formula & symmetry & method & volume per atom [Å^3/atom] & experiment \\
\hline
NaTa(BO3)2 & R-3 & r2SCAN meta-GGA & 10.9 & - \\
MgGa2Te4 & I-4 & rev-vdW-DF2 & 32.4 & - \\
ErSc3O6 & Pcca & DFT (PBEsol) & 12.3 & - \\
Sr3Ga2TiO8 & Pm & r2SCAN meta-GGA & 12.8 & - \\
YCuS2 & P2_12_12_1 & r2SCAN meta-GGA & 20.0 & YCuS2 (Pnma): volume = 21.06 Å³/atom (diffraction) \\
Tl2AgCuI4 & I-42m & r2SCAN meta-GGA & 33.2 & - \\
Sn2AsSe & R-3m & r2SCAN meta-GGA & 25.2 & - \\
WOSCl & C2 & r2SCAN+rVV10 & 19.1 & - \\
RaCu2 & P6/mmm & r2SCAN meta-GGA & 26.0 & - \\
OsReO6 & P4/mmm & r2SCAN meta-GGA & 13.1 & - \\
LiBi2InTe4 & R-3m & r2SCAN+rVV10 & 31.2 & - \\
Li7Ba3Au2 & P-3m1 & r2SCAN meta-GGA & 29.7 & - \\
YIrC & P213 & r2SCAN meta-GGA & 15.3 & - \\
caustic soda & Cm & r2SCAN meta-GGA & 10.2 & NaOH (P21/m): volume = 10.98 Å³/atom (diffraction) \\
SrHgTeS & Cmc2_1 & vdW-DF-cx & 28.7 & - \\
AlHfTe & P4/nmm & r2SCAN+rVV10 & 21.6 & - \\
CsAgTa2O6 & R3m & r2SCAN meta-GGA & 13.4 & - \\
Os2BeAl & Fm-3m & r2SCAN meta-GGA & 12.3 & - \\
Ta2MoC3 & P6_3/mmc & r2SCAN meta-GGA & 10.8 & - \\
α-LAH & - & r2SCAN+rVV10 & 11.0 & volume = 11.47 Å³/atom (diffraction) \\
KCaH3 & Pnma & r2SCAN+rVV10 & 17.3 & - \\
AuSCl & P21/c & r2SCAN+D4 & 24.4 & - \\
BaTi3O6 & C2/m & r2SCAN+rVV10 & 14.3 & - \\
Pb6Sn(CO3)7 & P6_3 & r2SCAN meta-GGA & 13.5 & - \\